Simulation summary

compound & space group & case & method & result & measured \\
\hline
ordered Rb₀.₅Li₀.₅Br & Immm, #71 & uniaxially strained by +0.75% along [100] & DFT (r2SCAN) & unit-cell edge length a 4.335 Å; length of lattice vector b 7.519 Å; c lattice constant 15.53 Å; mass per unit volume 3.308 g/cm³; ⟨dNN⟩ 2.759 Å; minimum first-shell distance around Br 2.502 Å & - \\
Cd₄SnSe₅ & I4̄, #82 & biaxially strained by +1% in the (001) plane & DFT (r2SCAN) & unit-cell edge length a 9.960 Å; c lattice constant 6.185 Å; mass per unit volume 5.214 g/cm³; ⟨dNN⟩ 2.688 Å; minimum first-shell distance around Se 2.664 Å; maximum distance from Se to its first-shell neighbors 2.898 Å & - \\
lanthanum indate & P6₃/mmc, #194 & under 8 GPa pressure & DFT (r2SCAN) & unit-cell edge length a 3.776 Å; c lattice constant 12.09 Å; mass per unit volume 6.710 g/cm³; ⟨dNN⟩ 2.141 Å; minimum first-shell distance around In 2.046 Å; maximum distance from In to its first-shell neighbors 2.180 Å & - \\
NiIrScY & F4̄3m, #216 & - & DFT (r2SCAN) & unit-cell edge length a 6.592 Å; mass per unit volume 8.922 g/cm³; ⟨dNN⟩ 2.854 Å & - \\
PdSr₃Ba₂ & Immm, #71 & biaxially strained by -0.8% in the (001) plane & DFT (r2SCAN) & unit-cell edge length a 4.466 Å; length of lattice vector b 5.998 Å; c lattice constant 22.64 Å; mass per unit volume 3.526 g/cm³; ⟨dNN⟩ 3.487 Å; minimum first-shell distance around Ba 4.421 Å & - \\
HfZr3V4Ge4 & I4mm & - & DFT (r2SCAN) & unit-cell edge length a 5.242 Å; c lattice constant 14.62 Å; mass per unit volume 7.827 g/cm³; ⟨dNN⟩ 2.641 Å & - \\
Ga2S3 & C2/m & - & r²SCAN+D3(BJ) & unit-cell edge length a 13.39 Å; length of lattice vector b 3.688 Å; c lattice constant 9.171 Å; mass per unit volume 3.485 g/cm³; ⟨dNN⟩ 2.241 Å; angle between the a and c axes of the conventional cell 97.57 degrees & Ga2S3 (Cc): density 3.65 g/cm³ (298 K) \\
BiInK₂Br₆ & R3, #146 & - & hybrid DFT (HSE06) & unit-cell edge length a 8.087 Å; c lattice constant 21.16 Å; mass per unit volume 3.663 g/cm³; ⟨dNN⟩ 3.000 Å; mean interatomic distance between bromine and its 4 nearest neighbouring atoms 3.224 Å & - \\
BaSnF6 & R-3m & +2% uniaxial strain along [11-20] & DFT (r2SCAN) & unit-cell edge length a 7.515 Å; c lattice constant 7.396 Å; mass per unit volume 5.028 g/cm³; ⟨dNN⟩ 2.070 Å; minimum first-shell distance around Sn 1.972 Å; maximum distance from Sn to its first-shell neighbors 1.975 Å & - \\
PdF4 & Fdd2 & +2.4% biaxial strain in the (001) plane & DFT (r2SCAN) & unit-cell edge length a 9.379 Å; length of lattice vector b 9.652 Å; mass per unit volume 4.768 g/cm³; ⟨dNN⟩ 1.888 Å; minimum first-shell distance around Pd 1.843 Å; maximum distance from Pd to its first-shell neighbors 2.037 Å & PdF4 (Fdd2): a = 9.37 Å (296 K, X-ray powder diffraction, on the paper's own axes) \\
ordered Ga₀.₅Al₀.₂₅In₀.₂₅As₀.₇₅Sb₀.₂₅ & Cm, #8 & biaxially strained by +2% in the (100) plane & DFT (r2SCAN) & unit-cell edge length a 8.336 Å; length of lattice vector b 8.512 Å; c lattice constant 7.342 Å; mass per unit volume 4.938 g/cm³; ⟨dNN⟩ 2.532 Å; minimum first-shell distance around Al 2.494 Å & - \\
InSc₂YN₄ & P4/mmm, #123 & biaxially strained by +1% in the (001) plane & DFT (r2SCAN) & unit-cell edge length a 4.705 Å; c lattice constant 4.639 Å; mass per unit volume 5.653 g/cm³; ⟨dNN⟩ 2.319 Å; minimum first-shell distance around In 2.319 Å; maximum distance from In to its first-shell neighbors 2.353 Å & - \\